{"formula": "titanium", "sg": "No. 191", "xc": "r2SCAN", "density of electronic states g(E) within roughly 0.2 eV on either side of the Fermi level [states/eV per atom]": 0.799}
{"formula": "elpasolite CLYC", "xc": "HSE06@PBE", "calculated E_gap [eV]": 6.54, "measured": "band gap 7.5 eV (estimate from optical spectroscopy)"}
{"formula": "PdPtNi2", "sg": "Pmm2", "xc": "PBEsol", "net magnetic moment μ [μB per atom]": 0.54}
{"formula": "tetragonal lanthanum dicarbide", "sg": "No. 139", "case": "pressure: 2 GPa", "xc": "SevenNet-0 (machine-learned potential)", "lowest Γ-point phonon frequency excluding acoustic modes (imaginary reported as negative) [cm-1]": 192.8}
{"formula": "Hg2SeTe", "sg": "No. 115", "case": "uniaxially strained by -4.5% along [001]", "xc": "LDA", "remark": "without LO-TO splitting", "ω_max(Γ) [cm-1]": 164}
{"formula": "PbBaZr2O6 (lead barium zirconium oxide)", "sg": "No. 123", "case": "uniaxially strained by -1% along [100]", "xc": "HSE06", "calculated E_gap [eV]": 4.56}
{"formula": "LiMg2Pt intermetallic", "sg": "No. 225", "case": "+1% isotropic strain within the (111) plane", "xc": "PET-OMAD-S (machine-learned potential)", "lowest Γ-point phonon frequency excluding acoustic modes (imaginary reported as negative) [cm-1]": 147.2}
{"formula": "akimotoite (magnesium metasilicate)", "sg": "No. 148", "case": "+3% isotropic strain within the (0001) plane", "xc": "PET-OMat-S (machine-learned potential)", "strain energy [meV atom⁻¹]": 25.39, "average in-plane stress (tensile positive) [GPa]": 14.24}
{"formula": "palladium hydride", "sg": "No. 225", "case": "-0.8% isotropic strain within the (001) plane", "xc": "r2SCAN", "volume [Å³/atom]": 8.6, "measured": "unstrained PdH (Fm-3m): volume 8.52 Å³/atom (diffraction)"}
{"formula": "PdAu3 intermetallic", "sg": "No. 12", "case": "biaxially strained by +2.4% in the (100) plane, cell otherwise fixed", "xc": "EAM (force field)", "strain energy [meV atom⁻¹]": 20.25, "average in-plane stress (tensile positive) [GPa]": 7.652}
{"formula": "PtSb2", "sg": "I4/mmm", "xc": "PBE+D3(BJ)", "volume [Å³/atom]": 21.8, "measured": "PtSb2 (Pa-3): volume 22.28 Å³/atom (diffraction)"}
{"formula": "manganese metagermanate", "sg": "No. 161", "case": "-1.2% isotropic strain within the (0001) plane", "xc": "RPBE", "net magnetic moment μ [μB per atom]": 0.00}
{"formula": "Ce2ZrO6", "sg": "P-3m1", "xc": "PBEsol", "calculated E_gap [eV]": 1.84}
{"formula": "ZrVN2 (zirconium vanadium nitride)", "sg": "No. 123", "xc": "HSEsol", "remark": "doubtful", "net magnetic moment μ [μB per atom]": 0.52}
{"formula": "CeCo3Ag2", "sg": "P6/mmm", "xc": "PBEsol", "remark": "doubtful", "calculated E_gap [eV]": 0.00}
{"formula": "Pb2HfTiO6 (lead hafnium titanium oxide)", "sg": "No. 123", "xc": "LDA", "remark": "doubtful: it includes the strain energy of another functional's geometry", "formation energy from the elements [eV per atom]": -2.82}
{"formula": "Ga2SbCl", "sg": "R-3m", "xc": "PET-OMat-S (machine-learned potential)", "lowest Γ-point phonon frequency excluding acoustic modes (imaginary reported as negative) [cm-1]": -80.89}
{"formula": "thorium oxyselenide", "sg": "No. 129", "xc": "PBEsol", "crystallographic density D_x [g/cm³]": 9.730, "mean NN distance [Å]": 2.622, "a [Å]": 3.997, "cell parameter along the c axis [Å]": 6.987, "average nearest-neighbor distance at the 13-coordinate Se site [Å]": 3.232, "measured": "density 9.49 g/cm³ (PbFCl type, X-ray density, X-ray diffraction), a = 4.038, c = 7.019 Å (PbFCl type, X-ray diffraction)"}
{"formula": "MgIn3", "sg": "Pm-3m", "xc": "LDA", "volume [Å³/atom]": 22.8}
{"formula": "K4Pd3CoF12 (potassium palladium cobalt fluoride)", "sg": "No. 2", "xc": "PBE+U", "maximum local spin moment [μ_B]": 2.690}
{"formula": "GaAlO3 (gallium aluminum oxide)", "sg": "No. 148", "case": "under uniaxial strain of +2.4% in the [0001] direction, other dimensions fixed", "xc": "PET-OMAD-S (machine-learned potential)", "strain energy [meV atom⁻¹]": 6.055, "applied uniaxial stress (σ > 0 for tension) [GPa]": 8.638}
{"formula": "MgZnGe2O6", "sg": "No. 146", "xc": "HSE06@PBE", "calculated E_gap [eV]": 4.87}
{"formula": "AuSbCl2I2", "sg": "No. 156", "case": "pressure: 3 GPa", "xc": "RPBE+D3", "density of electronic states g(E) within roughly 0.2 eV on either side of the Fermi level [states/eV per atom]": 0.434}
{"formula": "TiTaSiGe", "sg": "No. 47", "case": "-2% isotropic strain within the (001) plane", "xc": "PBE", "density of electronic states g(E) within roughly 0.2 eV on either side of the Fermi level [states/eV per atom]": 0.485, "strain energy [meV atom⁻¹]": 7.355, "average in-plane stress (tensile positive) [GPa]": -3.597}